Calculated properties

r²SCAN run on trigonal InGa4AlP6 (No. 156), substitutional Fe impurity at the Ga site (site 1 of 4), 1 in 12 finished: cell parameter a = 3.892 Å, unit cell dimension c = 19.31 Å, average bond length at the dopant site (4 nearest neighbors) = 2.341 Å, relative change in mean atomic volume = 0.087 %
GGA-PBE run on AuCu5Sn6 (P-3m1) finished: cell parameter a = 4.226 Å, unit cell dimension c = 15.59 Å
GGA-PBEsol run on PbSnSSe (R3m), Al substituting for Sn, 1 in 7 finished: cell parameter a = 4.179 Å, unit cell dimension c = 20.22 Å, average bond length at the dopant site (6 nearest neighbors) = 2.573 Å, relative change in mean atomic volume = -1.987 %
GGA-PBEsol run on cubic ZrTa3C4 (No. 221) finished: cell parameter a = 4.489 Å
GGA-PBE run on Ga2Al2N3As (P3m1) finished: cell parameter a = 3.321 Å, unit cell dimension c = 11.38 Å
GGA-PBEsol run on anti-K2NiF4-type Sr4Sb2O, substitutional Bi impurity at the Sr site (14-fold site), 5% Bi finished: cell parameter a = 4.923 Å, unit cell dimension c = 17.16 Å, average bond length at the dopant site (2 nearest neighbors) = 2.453 Å, relative change in mean atomic volume = -0.352 %
GGA-PBEsol run on monoclinic OsSbSe (No. 14) finished: cell parameter a = 6.382 Å, unit-cell edge length b = 6.307 Å, unit cell dimension c = 6.424 Å, ρ = 10.91 g/cm3, average distance from each atom to its closest neighbor = 2.506 Å, β angle of the conventional unit cell = 113.0 degrees; vs measured: density = 10.89 g/cm³ (arsenopyrite type, 298 K, X-ray density)
PBE+D3(BJ) run on 4H-SnS2 (P63mc), Cl substituting for S (site 2 of 2), 1 in 16 finished: cell parameter a = 3.682 Å, unit cell dimension c = 11.61 Å, average bond length at the dopant site (3 nearest neighbors) = 2.749 Å, relative change in mean atomic volume = 0.968 %
GGA-PBE run on wurtzite GaP finished: cell parameter a = 3.881 Å, unit cell dimension c = 6.396 Å; vs measured: GaP (P63mc): a = 3.842, c = 6.335 Å (nanostructure, synchrotron X-ray diffraction)
GGA-PBEsol run on BN, (110) thin film, about 8 Å thick finished: cell parameter a = 2.551 Å, unit-cell edge length b = 3.607 Å, average distance from each atom to its closest neighbor = 1.510 Å, thickness excluding van der Waals radii = 6.371 Å
r²SCAN run on MgCdZn2O4 (Amm2), Ag substituting for Cd, 1 in 4 finished: cell parameter a = 3.289 Å, unit-cell edge length b = 7.871 Å, unit cell dimension c = 8.278 Å, average bond length at the dopant site (4 nearest neighbors) = 2.214 Å, relative change in mean atomic volume = -0.742 %
GGA-PBE run on zeta′-Au5Sn finished: cell parameter a = 5.154 Å, unit cell dimension c = 14.78 Å; vs measured: a = 5.092, c = 14.333 Å (diffraction)
r²SCAN run on hexagonal SiGe (No. 186) finished: cell parameter a = 3.915 Å, unit cell dimension c = 12.86 Å
PBE+D3(BJ) run on trigonal Hf3S4Se2 (No. 164), substitutional As impurity at the S site (site 1 of 2), 25% As finished: cell parameter a = 3.598 Å, unit cell dimension c = 17.92 Å, average bond length at the dopant site (3 nearest neighbors) = 2.792 Å, relative change in mean atomic volume = -0.439 %
GGA-PBEsol run on half-Heusler NiMnSb finished: cell parameter a = 5.820 Å; vs measured: a = 5.913 Å (diffraction)
DFT-LDA run on trigonal In4GaAlN6 (No. 156), substitutional Sn impurity at the In site (site 1 of 4), 25% Sn finished: cell parameter a = 3.364 Å, unit cell dimension c = 16.78 Å, average bond length at the dopant site (4 nearest neighbors) = 2.145 Å, relative change in mean atomic volume = 1.572 %
GGA-PBE run on monoclinic Ga2Al2P3As (No. 8), substitutional Ge impurity at the As site, 1 in 4 finished: cell parameter a = 13.12 Å, unit-cell edge length b = 3.905 Å, unit cell dimension c = 6.835 Å, average bond length at the dopant site (4 nearest neighbors) = 2.453 Å, relative change in mean atomic volume = 0.226 %
GGA-PBE run on monoclinic Na2Ga2Se3 (No. 12), substitutional S impurity at the Se site (site 1 of 2), 1 in 12 finished: cell parameter a = 6.928 Å, unit-cell edge length b = 12.03 Å, unit cell dimension c = 8.703 Å, average bond length at the dopant site (2 nearest neighbors) = 2.385 Å, relative change in mean atomic volume = -1.014 %
GGA-PBEsol run on NiTe, (10-10) film, about 10 Å thick finished: cell parameter a = 3.963 Å, unit-cell edge length b = 5.175 Å, average distance from each atom to its closest neighbor = 2.564 Å, thickness excluding van der Waals radii = 8.992 Å
GGA-PBEsol run on orthorhombic RuB2 (No. 59), substitutional N impurity at the B site, 1 in 16 finished: cell parameter a = 2.842 Å, unit-cell edge length b = 4.607 Å, unit cell dimension c = 4.079 Å, average bond length at the dopant site (3 nearest neighbors) = 1.539 Å, relative change in mean atomic volume = 0.553 %
r²SCAN run on NbFeSb half-Heusler finished: cell parameter a = 5.925 Å, ρ = 8.640 g/cm3, average distance from each atom to its closest neighbor = 2.565 Å, minimum atomic pair distance r_min = 2.565 Å; vs measured: a = 5.956 Å (300 K, powder XRD)
r²SCAN run on monoclinic MnMoO4 (No. 13) (remark: not the ground state) finished: cell parameter a = 4.547 Å, unit-cell edge length b = 5.468 Å, unit cell dimension c = 4.805 Å
r²SCAN run on trigonal CdZnS2 (No. 156), substitutional Br impurity at the S site (next to 1 Cd and 3 Zn), 1 in 18 finished: cell parameter a = 4.012 Å, unit cell dimension c = 6.624 Å, average bond length at the dopant site (4 nearest neighbors) = 2.795 Å, relative change in mean atomic volume = 3.096 %
PBE+D3(BJ) run on In2Ga2SSe3 (Cm) finished: cell parameter a = 16.32 Å, unit-cell edge length b = 3.837 Å, unit cell dimension c = 6.689 Å, ρ = 5.105 g/cm3, average distance from each atom to its closest neighbor = 2.481 Å, β angle of the conventional unit cell = 97.85 degrees